Compound & Space group & Case & Method & Remark & Result & measured \\
\hline
Ta4Pt5Zn & P4/mmm & - & r²SCAN+SOC & doubtful: it includes the strain energy of another functional's geometry & E_f -0.7 eV atom⁻¹ & - \\
InGaAs2 & Pmm2 & substitutional P on the As site (next to 3 Ga and 1 In), 1 of 12 replaced & HSE & - & calculated max. energy gap near E_F 0.706 eV; calculated energy gap between occupied and unoccupied states 0.706 eV & Ga0.5In0.5As (alloy): band gap = 0.8 eV (polycrystal, 100 K, direct, n = 5e16 to 2.5e18 cm-3, photoconductivity) \\
Ti3TaNb2Ru6 & P-3m1 & (10-10) surface, 3.8 Å film & HISS & doubtful: it includes the strain energy of another functional's geometry & specific surface energy 3.0 J/m² & - \\
In4Ga2Te3Se3 & P3m1 & neutral vacancy on the Se sublattice (site 1 of 3), 36 atoms per supercell & r²SCAN+D3(BJ) & - & average outward displacement of the defect's nearest neighbors -0.371 Å; maximum atomic displacement in the host lattice 0.371 Å & - \\
Rh5GaS8 & F222 & neutral H interstitial, 28-atom cell, from the pure elements & SCAN+rVV10 & doubtful: it includes the strain energy of another functional's geometry & formation enthalpy -0.4 eV & - \\
In2Ga2PAs3 & Cmm2 & substitutional Ge on the In site, 1 of 8 replaced & r²SCAN & - & calculated max. energy gap near E_F 0.361 eV; calculated energy gap between occupied and unoccupied states 0.000 eV & - \\
WSSe & Pnma & 2D sheet, 3-layer stack & HSE06+D3(BJ) & - & calculated VBM–CBM gap 1.7 eV & WSSe (P3m1): optical gap = 1.84 eV (film, 1 layer, photoluminescence band centre) \\
Pb3Sn3SSe5 & P3m1 & neutral vacancy on the Sn sublattice (site 1 of 3), 36 atoms per supercell & r²SCAN & - & average outward displacement of the defect's nearest neighbors 0.087 Å & - \\